We ran LDA on Cd4STe3 (space group Amm2) and found that its calculated ε(lowest unoccupied) − ε(highest occupied) is 0.054 eV. When the (110) surface of Ba2CdTeO6 (space group Fm-3m) (5.9 Å film) is calculated with HISS+SOC, the calculated band gap is 3.24 eV. When bulk Ba2CdTeO6 (I4/m) is measured, the band gap is 3.3 eV (powder, diffuse reflectance). We ran MACE-MPA-0 (machine-learned potential) on Cr2MnTeO8 (space group Cmmm) (remark: not the ground state) and found that its bulk modulus K is 189 GPa. When Zn incorporated on the Si sublattice in 2H-SiC (space group P63mc) (1 in 18) is calculated with r²SCAN, the substitutional energy is 4.51 eV. We ran PBEsol on Cu substituting for Ni (site 1 of 3) in Fe3CoPtNi3 (space group Fmmm) (8.33% Cu) and found that its cell length a is 7.101 Å, its cell parameter along the b axis is 7.171 Å, its c-axis lattice parameter is 14.37 Å, its mean dopant–neighbour distance over the 12 closest atoms is 2.538 Å and its ΔV/V (per-atom volumes) is 0.404 %. We ran mBEEF on a neutral Ga monovacancy (11-fold site) in Ga4Rh3 (space group R-3m) (28-atom cell) and found that its N(E) within ~0.4 eV of E_F is 0.435 states/eV per atom. We ran SevenNet-0 (machine-learned potential) on a neutral Li interstitial in OsBaTeO6 (space group P312) (27-atom cell, from the pure elements) and found that its defect formation enthalpy ΔH_f is -1.78 eV. When CsAsH (010) (space group C2/m) (14.1 Å film) is calculated with r²SCAN, the calculated E_g^dir is 0.603 eV.